{"compound": "HfSi2C3", "space_group": "P3m1, No. 156", "method": "PET-MAD-S 1.6 (machine-learned potential)", "formation energy [eV per atom]": -0.18}
{"compound": "Sc2O3", "space_group": "R-3", "method": "SevenNet-0 (machine-learned potential)", "elastic constant C44 [GPa]": 59.96, "Hill-averaged Poisson ratio": 0.273, "speed of sound (longitudinal, polycrystalline) [km/s]": 8.032, "v_t (polycrystal) [km/s]": 4.492, "Debye temperature Θ_D from the average sound velocity [K]": 640.0, "experimental value": "Sc2O3 (Ia-3): Poisson's ratio = 0.288 (polycrystal, 99.8% dense, ultrasonic pulse-echo), longitudinal speed of sound = 8.8 km/s (at room temperature, by ultrasonic pulse-echo, on a polycrystal), transverse speed of sound = 4.801 km/s (polycrystal, 99.8% dense, ultrasonic pulse-echo)"}
{"compound": "w-InN", "system": "(10-10) in-plane biaxial strain of +3%", "method": "PBE+D3", "lowest q = 0 optical phonon frequency ν_opt (minus sign if imaginary) [cm-1]": 79.94}
{"compound": "ordered GaTe0.5Se0.5", "system": "sheet, +2% uniaxial strain along the shortest lattice vector, other dimensions fixed", "method": "GGA-PBE", "ΔE vs. the undeformed cell [meV atom⁻¹]": 2.309, "2D uniaxial stress σ (positive in tension) [N/m]": 1.154}
{"compound": "TiMoN2 (titanium molybdenum nitride)", "space_group": "P6_3/mmc, No. 194", "system": "(0001) in-plane biaxial strain of -3%", "method": "AM05", "remark": "without LO-TO splitting", "ω_max(Γ) [cm-1]": 657}
{"compound": "ZrTaC2 (zirconium tantalum carbide)", "space_group": "Pmm2, No. 25", "method": "GGA-PBEsol", "a [angstrom]": 3.217, "b lattice parameter [angstrom]": 4.537, "unit cell dimension c [angstrom]": 9.667, "theoretical density [g/cm^3]": 10.46, "nearest-neighbor distance averaged over all atoms [angstrom]": 2.250, "min. C–1NN distance [angstrom]": 2.228}
{"compound": "MnPdNiGe (manganese palladium nickel germanide)", "space_group": "F-43m, No. 216", "method": "GGA-PBEsol", "magnetization M [μB per atom]": 0.98}
{"compound": "intermetallic AgCo2Ni", "space_group": "I4/mmm, No. 139", "method": "EAM (force field)", "bulk elastic modulus [GPa]": 147}
{"compound": "Sn2Zr2CGe3", "space_group": "R3m, No. 160", "method": "GGA-PBEsol", "average volume per atom [Å³/atom]": 24.2}
{"compound": "Sc2AlN3 (scandium aluminum nitride)", "space_group": "Immm, No. 71", "method": "SevenNet-l3i5+D3(BJ) (machine-learned potential)", "G_H [GPa]": 139.9, "isotropic Young's modulus in the Voigt–Reuss–Hill (VRH) scheme [GPa]": 342.2}
{"compound": "Cu2H2OS", "space_group": "Pm, No. 6", "method": "optB88-vdW", "remark": "doubtful: it relaxed to a cell whose proportions differ from the given one's by over 8%", "average volume per atom [Å³/atom]": 11.3}
{"compound": "Hf2TiVN4", "space_group": "P2/m", "system": "-2.4% biaxial strain in the (001) plane", "method": "HSEsol", "maximum site-projected spin moment [μ_B]": 1.741}
{"compound": "NiAs-type IrSn", "space_group": "P6_3/mmc, No. 194", "method": "revPBE", "electronic density of states near the Fermi level (within about 0.2 eV) [states/eV per atom]": 0.417, "avg. Fermi velocity v_F [10⁵ m/s]": 7.172}
{"compound": "Sb2S2Te", "space_group": "I4/mmm, No. 139", "method": "PBE+D3", "average volume per atom [Å³/atom]": 26.0}
{"compound": "ordered ZrSe1.5S1.5", "system": "sheet", "method": "GGA-PBE", "remark": "doubtful", "conduction band minimum below the vacuum level [eV]": 4.74}
{"compound": "Mg2TiSiO6", "space_group": "R3, No. 146", "system": "at a pressure of 9 GPa", "method": "MACE-MPA-0 (machine-learned potential)", "average volume per atom [Å³/atom]": 9.3}